Computed values

Rh2GaGe (Fm-3m) / revTPSS / formation energy per atom -0.59 eV per atom
Fe2BiSbO8 (Immm), +0.8% uniaxial strain along [100] / BLYP / net magnetic moment μ 0.00 Bohr magnetons per atom
HfZrMo3Cr (R3m) / WC / density of states N(E) averaged over approximately EF ± 0.4 eV 0.671 states/eV per atom / enthalpy of mixing ΔH_mix from the R-3m end members Hf2Mo3Cr and Zr2Mo3Cr 0.498 meV atom⁻¹
Mo2Cu3Ni (P-6m2) / GGA-PBEsol / elastic stiffness constant C33 338.9 GPa / elastic stiffness constant C44 56.71 GPa / VRH Poisson's ratio 0.396 / polycrystalline longitudinal sound velocity 5.289 km/s / transverse acoustic velocity vT in polycrystalline form 2.198 km/s / θD from the mean sound velocity 316.8 K
Pb2HfTiO6 (R3), on the lattice of Pb2HfZrO6 / DFT-LDA / computed bandgap energy 2.25 eV
RuSi2Al6 (P-62m) / PET-OMat-S (machine-learned potential) / frequency of the lowest Γ-point optical mode (negative values denote imaginary frequencies) 104.9 cm^-1
MoNi (P21/m) / PET-OMat-S (machine-learned potential) / bulk modulus 235 GPa
Ta2WTi (Fm-3m), on the lattice of Ta2WRu / r²SCAN / room-temperature resistivity 17.9 μΩ cm
Mg2RuIn (P63/mmc) / vdW-DF-cx / density of states N(E) averaged over approximately EF ± 0.2 eV 0.544 states/eV per atom
B20 RuGe (P213), uniaxially strained by -3% along [001] / HSE (remark: doubtful) / computed bandgap energy 0.40 eV; vs measured: unstrained RuGe (B20 cubic, P213): band gap = 0.15 eV (ceramic, electrical resistivity)
ordered Hg0.25Zn0.75Te (Amm2) / HISS+SOC / V/N 29.9 A^3/atom
ordered In0.5Ga0.5Sb (Cm) / GGA-PBEsol / transverse acoustic velocity vT in polycrystalline form 2.080 km/s / θD from the mean sound velocity 218.5 K
In3Ga2As5 (Imm2) / r²SCAN / frequency of the lowest Γ-point optical mode (negative values denote imaginary frequencies) 49.85 cm^-1 / directionally averaged lattice thermal conductivity κL at room temperature 15.49 W/mK / orientation-averaged phonon thermal conductivity at room temperature for isotopically pure material 15.55 W/mK
ordered WS1.25Se0.75 (Pm) / r²SCAN+rVV10 / formation energy per atom -0.72 eV per atom
Ti4InSiN2 (P-6m2) / GGA-PBEsol / frequency of the lowest Γ-point optical mode (negative values denote imaginary frequencies) 82.17 cm^-1 / phonon-induced electrical resistivity parallel to the basal plane at room temperature 25.72 μΩ cm / phonon-limited resistivity along the c axis at room temperature 60.09 μΩ cm / EPC constant λ 0.431 / mean free path le of conduction electrons at room temperature 5.118 nm
TiNiPd2 (P4/mmm), at 6 GPa / HSE / frequency of the lowest Γ-point optical mode (negative values denote imaginary frequencies) 139.2 cm^-1
GeSn3S7Se (P3m1) / r²SCAN+rVV10 (remark: without LO-TO splitting) / top zone-centre optical mode 369 cm^-1
MnBeZn2O4 (I-42m), uniaxially strained by -0.8% along [110] / MS1 / computed bandgap energy 0.43 eV
GaSc2BP4 (Pm) / GGA-PBEsol / formation energy per atom -0.58 eV per atom
Hf3Te (Pm-3m) / HSE / computed bandgap energy 0.00 eV
Ga2Al2As2PSb (P2) / optPBE-vdW / formation energy per atom -0.38 eV per atom
Rh3Ga (Fmmm) / GGA-PBEsol / density of states N(E) averaged over approximately EF ± 0.4 eV 0.875 states/eV per atom / maximum zone-centre phonon frequency ω_max of the modelled cell 257.2 cm^-1
MnIn12 (Im-3) / PBEsol+DMFT / computed bandgap energy 0.00 eV
delafossite PdCoO2 (R-3m) / r²SCAN / room-temperature resistivity 4.8 μΩ cm; vs measured: resistivity = 2100 μΩ cm (delafossite, along c, 298 K)
Cs2MgI2Cl2 (I4/mmm) / GGA-PBEsol / average high-frequency dielectric constant 3.284 / static refractive index n(0) averaged over directions 1.812 / birefringence (ne − no) 0.012
Sn2Pb3Si3 (R3m) / DFT-LDA / V/N 26.8 A^3/atom
Cd2Hg2SSe3 (P3m1) / DFT-LDA / V/N 26.6 A^3/atom
TaTiSi (I4/mmm) / vdW-DF2 / density of states N(E) averaged over approximately EF ± 0.4 eV 0.666 states/eV per atom
ScSbSe (P4/nmm), uniaxially strained by +3% along [001] / HISS+SOC / density of states N(E) averaged over approximately EF ± 0.2 eV 0.339 states/eV per atom / strain energy 7.101 meV atom⁻¹ / uniaxial stress (tension positive) 2.973 GPa
TiW2Al2 (P4/mbm) / AM05 / computed bandgap energy 0.00 eV
stannite-type Cu2HgSnS4, ε_biax = -0.75% in the (001) plane / r²SCANh / computed bandgap energy 0.60 eV; vs measured: unstrained Cu2HgSnS4 (I-42m): band gap = 0.83 eV (powder, UV/Vis/NIR diffuse reflectance)
Rb2PbF2Cl2 (I4/mmm), with the lattice vectors of Cs2PbF2Cl2 / r²SCAN / frequency of the lowest Γ-point optical mode (negative values denote imaginary frequencies) -49.49 cm^-1